Calculated properties

As measured, unstrained Ta (Im-3m) has a band gap of 0 eV (a metal, no gap).
Task: estimate the WC result for body-centered cubic elemental tantalum (+1.5% (001) biaxial strain).
Answer: calculated band gap 0.0 eV

Q: What does PBEsol give for Al2GaBN4 (No. 156)?
A: The calculated band gap is 3.3 eV.

In the lab, unstrained LiNiO2 (R-3m) shows a band gap of 0.4 eV (powder).
Task: estimate the PBE result for lithium nickel dioxide (LiNiO2) (No. 12) (+4.5% equibiaxial strain in (100), other strain components zero).
Answer: calculated band gap 0.0 eV

Q: What does LDA give for Nb2SSe2Te (No. 156) (-0.5% (0001) biaxial strain)?
A: The calculated band gap is 0.0 eV.

Task: estimate the PW91 result for GaSc7N8 (No. 10).
Answer: calculated band gap 0.3 eV

Q: What does PBE give for Tl2SnCl6 (Fm-3m) (+1.6% biaxial strain in the (110) plane, other dimensions held)?
A: The calculated band gap is 2.5 eV.

Q: What does PBE give for La2FeAlO6 (P4/mmm) (at 6 GPa)?
A: The calculated band gap is 0.0 eV.

In the lab, Ca2CuO3 (Immm) shows a band gap of 1.7 eV (electron spectroscopy).
Task: estimate the r2SCAN result for dicalcium cuprate (Ca2CuO3) (No. 71).
Answer: calculated band gap 0.0 eV

Task: estimate the HSE06@PBE result for Na3BN2 (No. 14) (+0.8% (100) biaxial strain).
Answer: calculated band gap 2.8 eV

Q: What does HSE06 give for Ge5Si3 (No. 156) (at 6 GPa)?
A: The calculated band gap is 0.8 eV.

Q: What does PBEsol give for SbBPAs (R3m)?
A: The calculated band gap is 0.0 eV.

Experimentally, HfSe2 (P-3m1) has a band gap of 1.1 eV.
Task: estimate the LDA result for HfSe2 (P63mc).
Answer: calculated band gap 0.3 eV